First-principles data

AgIn4AuSn4 (C2, no. 5), ε_biax = +0.8% in the (010) plane by DFT (PBEsol) => a-axis length 6.476 Å, unit cell dimension b 11.89 Å, c 6.414 Å, ρ_calc 8.333 g/cm^3, avg. NN distance r_NN 2.845 Å, shortest Ag–X distance (X in the first shell) 2.844 Å
Au3PdSn4 (P2/m, no. 10) by DFT (PBE) => DOS within ~0.2 eV of E_F 0.342 states/eV per atom
MnO (R-3m) by DFT (PBE) => ρ_calc 5.411 g/cm^3, avg. NN distance r_NN 2.217 Å, a-axis length 3.183 Å, c 7.443 Å, mean O-site bond distance (CN = 6) 2.217 Å [observed: a = 4.45 Å (NaCl type, rhombohedrally distorted); MnO (manganosite, Fm-3m): density = 5.4 g/cm³]
anti-CdI2-type Ti2O (P-3m1), +1% biaxial strain in the (0001) plane by rev-vdW-DF2 => DOS within ~0.2 eV of E_F 0.370 states/eV per atom
CoNi4Si10 (Immm, no. 71) by DFT-LDA => DOS within ~0.4 eV of E_F 0.238 states/eV per atom
SiGe (P3m1), +1.2% biaxial strain in the (0001) plane by DFT-LDA => cell volume per atom 21.2 Å³/atom
NbZr2O6 (P-3m1), +2.4% biaxial strain in the (0001) plane by r2SCAN meta-GGA => ε_zz (z normal to the (0001) plane) -2.999 %
LaAg2 (Imma), +1% biaxial strain in the (010) plane by DFT (PBEsol) => cell volume per atom 23.4 Å³/atom
CsCl-type LaHg (Pm-3m, no. 221), ε_biax = -1.5% in the (001) plane by r2SCAN meta-GGA => DOS within ~0.2 eV of E_F 1.392 states/eV per atom, mean Fermi speed 3.162 10⁵ m/s, strain energy 1.359 meV per atom, half-trace of the in-plane stress tensor (compression negative) -0.656 GPa
MnMoN2 (P-6m2, no. 187), P = 3 GPa by rVV10 => DOS within ~0.4 eV of E_F 0.490 states/eV per atom, largest single-site spin moment (m_max) 2.095 Bohr magnetons
NbGeC2 (P3m1, no. 156) by MACE-MPA-0 (machine-learned potential) => lowest optical-branch frequency at the BZ center (negative for an imaginary mode) 25.78 1/cm
Ir3VO6 (R3, no. 146) by CHGNet 0.3.0 (machine-learned potential) => Voigt–Reuss–Hill shear modulus 39.07 GPa, Young's modulus (Voigt–Reuss–Hill average) 109.4 GPa, elastic stiffness c11 284.8 GPa, elastic stiffness c12 224.2 GPa, elastic stiffness c13 164.5 GPa, elastic stiffness c33 162.6 GPa
w-boron nitride (P63mc, no. 186) by DFT (PBEsol) => a-axis length 2.541 Å, c 4.203 Å, ρ_calc 3.507 g/cm^3, avg. NN distance r_NN 1.559 Å, shortest B–X distance (X in the first shell) 1.559 Å, distance from boron to the furthest atom in its first coordination sphere 1.574 Å [observed: a = 2.55, c = 4.215 Å (wurtzite (B4), X-ray powder diffraction), density = 3.49 g/cm³ (w-BN, wurtzite-like)]
α-cristobalite silica (P41212, no. 92), uniaxial strain ∥ [001]: -1.5%, transverse dimensions constant by DFT (PBE) (remark: without LO-TO splitting) => highest-frequency Γ mode without LO–TO splitting 1167 1/cm [observed: unstrained SiO2 (P41212): highest zone-centre phonon = 1196 cm⁻¹ (powder, infrared spectroscopy)]
Mo2SSe2Te (P3m1, no. 156), +1.5% biaxial strain in (0001), no Poisson relaxation by MACE-MPA-0+D3(BJ) (machine-learned potential) => lowest optical-branch frequency at the BZ center (negative for an imaginary mode) 19.57 1/cm
In8N7Sb (Cm) by DFT (PBE) (remark: doubtful: the k-mesh, or the interpolation on it, may be too coarse) => cell volume per atom 18.0 Å³/atom
Zn2SeS (P-4m2) by Stillinger-Weber (force field) => lowest optical-branch frequency at the BZ center (negative for an imaginary mode) 138.7 1/cm
CdZn3O4 (Amm2, no. 38), ε_biax = -0.5% in the (001) plane by DFT (PBE) => a-axis length 3.330 Å, unit cell dimension b 6.714 Å, c 9.627 Å, ρ_calc 5.749 g/cm^3, avg. NN distance r_NN 2.025 Å, shortest Zn–X distance (X in the first shell) 1.972 Å
Al2TaNbO8 (Cm, no. 8), ε_biax = +2.4% in the (010) plane by DFT (PBE) => distance from oxygen to the furthest atom in its first coordination sphere 2.262 Å, ε_zz (z normal to the (010) plane) -1.553 %
InB2Sb3 (Imm2, no. 44) by SCAN (remark: doubtful) => DOS within ~0.2 eV of E_F 0.065 states/eV per atom
Ni3AgBi (P-6m2, no. 187) by AM05 => calculated energy gap 0.00 eV
LuYAl2O6 (P4/mmm, no. 123) by AM05 => electron effective mass 0.45 m0
Ga4Te2SeS (P3m1, no. 156) by MACE-MPA-0+D3(BJ) (machine-learned potential) (remark: without LO-TO splitting) => highest-frequency Γ mode without LO–TO splitting 280 1/cm
fergusonite lanthanum niobate (C2/c, no. 15), ε_biax = +1.5% in the (001) plane by CHGNet 0.3.0 (machine-learned potential) => cell volume per atom 14.6 Å³/atom [observed: unstrained LaNbO4 (C2/c): volume = 13.95 Å³/atom (diffraction)]